Calculated properties

Zr₂Hf₂C₃N (R3̄m) was studied in GGA-PBEsol, where its volume equals 12.3 Å³/atom.
Within rSCAN, InScGaAlO6 (R3) (+1.5% uniaxial strain along [0001]) is found to have a calculated band gap of 3.69 eV.
Within RPBE, Mg₂HgSe₃ (P3̄m1) (on the lattice of PbMg2Se3) is found to have a lowest optical phonon at the zone centre (negative if imaginary) of -58.07 cm⁻¹.
Within MACE-MPA-0 (machine-learned potential), Zr₂Ba₂Se₃Te₃ (P6̄m2) (remark: without LO-TO splitting) is found to have a highest zone-center phonon of 215 cm-1.
AuCs (Pm3̄m) was studied in PBE+D3(BJ), where its volume equals 38.3 Å³/atom. In experiments on it, the volume is 38.60 Å³/atom (293 K, diffraction).
HgCdSe₂ (P3m1) (-1.5% biaxial strain in the (11-20) plane) was studied in PBE+D3, where its volume equals 29.0 Å³/atom.
Co2Si (P-62m) was studied in GGA-PBEsol, where its density equals 7.428 g/cm³, its mean distance to the nearest neighbour equals 2.245 Å, its lattice constant a equals 5.747 Å, its lattice constant c equals 3.423 Å and its mean distance from the Co site to its first shell of neighbours equals 2.456 Å. In experiments on Co2Si (C37, Pnma), the density is 7.28 g/cm³.
ScBa₂SbO₆ (P4/mmm) (P4/mmm order with 33% unlike pairs) was studied in GGA-PBE, where its density equals 6.202 g/cm³ and its mean distance to the nearest neighbour equals 2.190 Å. Experimentally, ScBa2SbO6 (tetragonal) has a density of 6.54 g/cm³.
Within GGA-PBEsol, HfW2N3 (P2/m) (at 5 GPa) is found to have a volume of 10.4 Å³/atom.
Within r²SCAN, RuMoN₂ (P3m1) (at 5 GPa) is found to have a lattice constant a of 2.878 Å, a lattice constant c of 11.15 Å, a density of 9.344 g/cm³, a mean distance to the nearest neighbour of 2.074 Å, a shortest distance from N to its first shell of neighbours of 1.944 Å and a longest distance from N to its first shell of neighbours of 2.283 Å.
Within rSCAN, Hf3Zr2N5 (R-3m) is found to have a density of states within about 0.2 eV of the Fermi level of 0.303 states/eV per atom.
Within r²SCAN, AlIn₂As₃ (P3m1) is found to have a volume of 26.5 Å³/atom.
Within GGA-PBEsol, rocksalt CdS (+4.5% biaxial strain in the (001) plane, other dimensions held) is found to have an energy relative to the unstrained cell of 39.41 meV/atom and a mean in-plane stress, positive in tension of 6.534 GPa.
Within LDA, Pt₄GeSi₃ (Pm) is found to have a formation energy of -0.66 eV/atom.
Ti₃HfO₈ (Cmmm) was studied in GFN1-xTB (tight binding) (remark: doubtful), where its electron effective mass equals 1.40 m_e.
rutile GeO₂ (-0.8% uniaxial strain along [100]) was studied in GW (G0W0@PBE), where its calculated band gap equals 3.09 eV. Measurements on unstrained GeO2 (rutile, P42/mnm) find an optical gap of 5.35 eV (direct-allowed transition).
CuS (P42/mmc) was studied in MACE-MPA-0 (machine-learned potential), where its volume equals 18.0 Å³/atom. In the lab, CuS (P63/mmc) shows a volume of 17.04 Å³/atom (diffraction).
SnAgNa₂ (P6₃/mmc) (+0.75% uniaxial strain along [0001]) was studied in GGA-PBE, where its lattice constant a equals 4.857 Å, its lattice constant c equals 10.50 Å, its density equals 4.220 g/cm³, its mean distance to the nearest neighbour equals 3.051 Å, its shortest distance from Sn to its first shell of neighbours equals 2.804 Å and its longest distance from Sn to its first shell of neighbours equals 2.804 Å.
TiCrCN (Cm) (+1.2% shear strain between [001] and [010]) was studied in GGA-PBEsol, where its density of states within about 0.4 eV of the Fermi level equals 0.401 states/eV per atom, its largest spin moment on one atom equals 1.718 μB, its energy relative to the unstrained cell equals 0.795 meV/atom and its shear stress equals 2.381 GPa.
defect chalcopyrite Ga₂CdSe₄ (+2% biaxial strain in the (110) plane) was studied in GLLB-SC, where its hole mass (harmonic mean over directions) equals 0.394 m_e.
TiS (P6₃/mmc) was studied in PW91 (remark: doubtful: it includes the strain energy of another functional's geometry), where its energy relative to the R-3m structure equals -84.13 meV/atom.
theta-Ni₂Si was studied in LDA, where its volume equals 10.4 Å³/atom. Measurements on it find a volume of 10.51 Å³/atom (diffraction).
Within PET-OMAD-S (machine-learned potential), MgS₂ (R3̄m) is found to have a volume of 20.2 Å³/atom.
Within PBE+D3, Bi₂Te (P3̄m1) (+0.75% biaxial strain in the (0001) plane) is found to have a calculated band gap of 0.00 eV.
Ru₂CaSrO₆ (I4̄2m) (+1% biaxial strain in the (001) plane) was studied in GGA-PBEsol, where its strain normal to the (001) plane equals -2.019 %.
Within optB88-vdW, rocksalt GeS is found to have a volume of 20.8 Å³/atom. When GeS (Pnma) is measured, the volume is 20.48 Å³/atom (diffraction).
AgCuAu2Sn2 (Cmcm) (+1.2% biaxial strain in the (001) plane) was studied in GGA-PBEsol (remark: doubtful), where its energy relative to the unstrained cell equals 2.886 meV/atom.
Within GGA-PBEsol, MnFe (P4/nmm) (+1.5% biaxial strain in the (001) plane, other dimensions held) is found to have a magnetic moment of 1.51 μB/atom.
Within SevenNet-0 (machine-learned potential), MoW₃O₁₂ (P4/mmm) (+0.5% biaxial strain in the (001) plane) is found to have a volume of 14.5 Å³/atom.
CrFeB₇C (Pm) was studied in MACE-MPA-0 (machine-learned potential), where its shear modulus (Hill average) equals 171.1 GPa and its Young's modulus (Hill average) equals 416.7 GPa.
Within HSE06@PBE, AlIn₅P₆ (Pm) (-2% biaxial strain in the (001) plane) is found to have a calculated smallest direct gap of 1.512 eV.
Within r²SCAN, K₃P (P6₃/mmc) is found to have a volume of 35.0 Å³/atom.